Calculated properties

| Crystal | Symmetry | Case | Functional | Remark | Result | expt. |
|---|---|---|---|---|---|---|
| WMo3O12 | P4 | - | r2SCAN+rVV10 | doubtful: the cell and its end members may not have kept one structure | energy of mixing from WO3 and MoO3 in the P4/ncc structure 2.835 meV/atom | - |
| Ru2TiHf | Fm-3m | - | DFT-LDA | - | density of states within about 0.2 eV of the Fermi level 0.228 states/eV per atom | - |
| Ir4S3OCl4 | P3m1 | - | SevenNet-l3i5 (machine-learned potential) | doubtful: it includes the strain energy of another functional's geometry | formation energy -0.1 eV/atom | - |
| CsKO | P4/nmm | - | HSE | - | lowest optical phonon at the zone centre (negative if imaginary) -55.67 cm⁻¹ | - |
| InBi3S6 | R3m | +1.5% biaxial strain in the (0001) plane | HSE06+D3(BJ) | - | computed band gap 1.2 eV | - |
| antimonselite (Sb2Se3) | - | -3% biaxial strain in the (100) plane | r2SCAN+D3(BJ) | without LO-TO splitting | highest zone-center phonon frequency 232 cm-1 | Sb2Se3 (Pnma): highest zone-centre phonon 213 cm⁻¹ (at 300 K, by Raman spectroscopy, on a single crystal) |
| CsIF6 | R-3m | - | PBEsol+D3(BJ) | doubtful | hole mass (harmonic mean over directions) 4.359 m_e | - |
| AgCuBaO2 | C2/c | - | B3PW91 | doubtful: it includes the strain energy of another functional's geometry | energy of mixing from BaCu2O2 and BaAg2O2 in the I41/amd structure -8.579 meV/atom | - |
| TlRbCs2Cl4 | I4/mmm | -2% uniaxial strain along [001] | r2SCAN+D3(BJ)-ATM | - | energy relative to the unstrained cell 2.099 meV/atom; uniaxial stress, positive in tension -0.920 GPa | - |
| Ba2Sr2Ti2Se7S | P1 | - | MACE-MPA-0 (machine-learned potential) | - | bulk modulus 22 GPa | - |
| Ga5PAsSb3 | R3m | - | r²SCAN | - | density 5.264 g/cm³; mean distance to the nearest neighbour 2.506 Å; lattice constant a 4.182 Å; lattice constant c 51.23 Å; mean distance from the Ga site to its 4 nearest neighbours 2.563 Å | - |
| CdZn4Se4Te | R3m | - | GGA-PBEsol | - | bulk modulus 57 GPa | - |
| Hf2ZnGa | P4/mmm | - | optB88-vdW | - | volume 18 Å³/atom | - |
| Ga2CaP2O7 | R32 | on the lattice of CaGa2As2O7 | GW (G0W0@r2SCAN) | - | computed band gap 5.8 eV | - |
| InHg2CuSe4 | I-4 | - | r²SCAN | - | volume 27 Å³/atom | - |
| Cu3SeF2 | Immm | - | r²SCAN | without LO-TO splitting | highest zone-center phonon frequency 307 cm-1 | - |
| GaLi2BTe4 | I-4 | - | r²SCAN | - | hole mass (harmonic mean over directions) 0.354 m_e | - |
| GaAl3C2O2 | Fmm2 | - | AM05 | - | highest zone-centre vibration of the computed cell 805.8 cm⁻¹; energy of mixing from Al2CO and Ga2CO in the P-4m2 structure -12.58 meV/atom | - |
| AlGaTeS | P3m1 | -1.6% biaxial strain in the (0001) plane | r2SCAN+D3(BJ) | - | volume 25 Å³/atom | - |
| wurtzite AlN | - | +2.25% shear strain between [0001] and [11-20] | r2SCAN+D3(BJ) | - | static dielectric constant 8 | unstrained AlN (wurtzite, P63mc): static permittivity 9.14 |
| Cu2Zn3Y | Cmmm | - | HSE | - | computed band gap 0.0 eV | - |
| HfTi6SiC4 | P-6m2 | - | GGA-PBEsol | - | lowest optical phonon at the zone centre (negative if imaginary) 37.47 cm⁻¹; resistivity from phonons at 300 K (in the basal plane) 22.29 μΩ cm; resistivity from phonons at 300 K (along c) 143.8 μΩ cm; electron-phonon coupling constant λ 0.306; electrons' mean free path at 300 K 8.707 nm | - |
| SnAu2BeS4 | I-4 | - | r²SCAN | - | mean electron effective mass 0.09 m_e | - |
| TiIrCu2 | P4/mmm | - | GGA-PBEsol | - | lowest optical phonon at the zone centre (negative if imaginary) 146.7 cm⁻¹; resistivity from phonons at 300 K (in the basal plane) 22.34 μΩ cm; resistivity from phonons at 300 K (along c) 62.48 μΩ cm; electron-phonon coupling constant λ 0.326; electrons' mean free path at 300 K 4.221 nm | - |